GW (G0W0@PBE) run on cubic barium tin oxide, at 5 GPa finished: theoretical energy band gap = 2.69 eV [measured: BaSnO3 (cubic perovskite, Pm-3m) at ambient pressure: band gap = 2.99 eV (single crystal, 297 K, indirect, optical transmission)]
DFT-HSE06 run on ZrPtGe (zirconium platinum germanide) [F-43m, cubic] finished: theoretical energy band gap = 1.74 eV
HSE06@PBE run on LiC (lithium carbide) [Immm, orthorhombic], at 4 GPa finished: theoretical energy band gap = 4.44 eV
DFT-r2SCAN run on NaTl-type LiCd [Fd-3m] finished: theoretical energy band gap = 0.00 eV
DFT-PBE run on B2 MgAg [Pm-3m, cubic], ε_biax = +1.6% in the (110) plane finished: theoretical energy band gap = 0.00 eV [measured: unstrained MgAg (Pm-3m): band gap = 0 eV (metallic, no gap)]
PBE+D3(BJ)+SOC run on rock-salt BaS [Fm-3m], +0.5% biaxial strain in the (001) plane finished: theoretical energy band gap = 2.11 eV [measured: unstrained BaS (NaCl type, Fm-3m): band gap = 3.81 eV (single crystal, 2 K, indirect, X conduction band to Gamma valence band)]
HSE06@PBE run on silver aluminum disulfide (AgAlS2) [P3m1, trigonal] finished: theoretical energy band gap = 2.89 eV [measured: AgAlS2 (I-42d): band gap = 3.13 eV (single crystal, room-temperature gap)]
DFT-PBEsol run on Mg3NF3 [Pm-3m], +1.2% biaxial strain in the (111) plane finished: theoretical energy band gap = 3.52 eV
HSE06@PBE run on cubic cadmium(II) sulfide [F-43m, cubic], ε_biax = -2.25% in the (111) plane finished: theoretical energy band gap = 2.00 eV [measured: unstrained CdS (cubic, F-43m): band gap = 2.41 eV]
DFT-PBEsol run on antifluorite lithium selenide finished: theoretical energy band gap = 2.81 eV
DFT-PBEsol run on hcp zinc [P6_3/mmc, hexagonal] finished: theoretical energy band gap = 0.00 eV [measured: band gap = 0 eV (a metal, no gap)]
DFT (LDA) run on cuprous mercuric iodide (Cu2HgI4) [P-42m, tetragonal] finished: theoretical energy band gap = 0.56 eV [measured: Cu2HgI4 (I-42m): band gap = 1.96 eV (film, optical measurement)]
revPBE run on AlB2-type TiB2 [P6/mmm], +1.2% uniaxial strain along [1-100] finished: theoretical energy band gap = 0.00 eV [measured: unstrained TiB2 (P6/mmm): band gap = 0 eV (a metal, no gap)]
DFT (LDA) run on TiRhNiAl intermetallic [P4mm, tetragonal] finished: theoretical energy band gap = 0.00 eV
DFT-PBEsol run on CdHgSSe [P3m1] finished: theoretical energy band gap = 0.00 eV
GW (G0W0@PBEsol) run on AlIn3N4 [P-43m] finished: theoretical energy band gap = 1.13 eV